DFT results

PET-OMAD-S (machine-learned potential) predicts that KBaSeCl (P4/mmm) has an elastic stiffness c44 of 10.19 GPa, a ν$_{VRH}$ of 0.272, an aggregate compressional wave velocity V$_P$ of 3.766 km s⁻¹, a polycrystalline shear wave velocity of 2.109 km s⁻¹ and a Debye temperature derived from elastic moduli of 216.8 K. HSE predicts that TaTiWMo (P4mm, no. 99) (remark: without LO-TO splitting) has a top zone-centre optical mode of 280 1/cm. DD-r²SCANH gives Li3H3N2 (Pm) a calculated E$_{gap}$ of 4.87 eV. TM gives MnFe2Co3 (P4/mmm) a density of states within about 0.2 eV of the Fermi energy of 0.280 states/eV per atom, a spin polarisation in the vicinity of the Fermi level of 40.90 % and a largest atomic spin magnetic moment of 3.213 Bohr magnetons. r²SCAN+D3(BJ)-ATM gives Sr3Bi2Se6 (R-3m) a ΔH$_f$ of -1.48 eV/atom. TASK gives Zn2CsBO3Cl2 (#155) (-1.5% biaxial strain parallel to (0001)) a calculated minimum direct band gap of 6.465 eV. In the lab, ZnS (F-43m) shows a volume of 19.09 Å³/atom (diffraction). HSE predicts that zinc-blende ZnS (F-43m) has a mean atomic volume of 19.9 Å^3/atom. r²SCAN+rVV10 gives PdNi$_2$Cd$_3$ (P4/mmm, no. 123) a calculated E$_{gap}$ of 0.00 eV.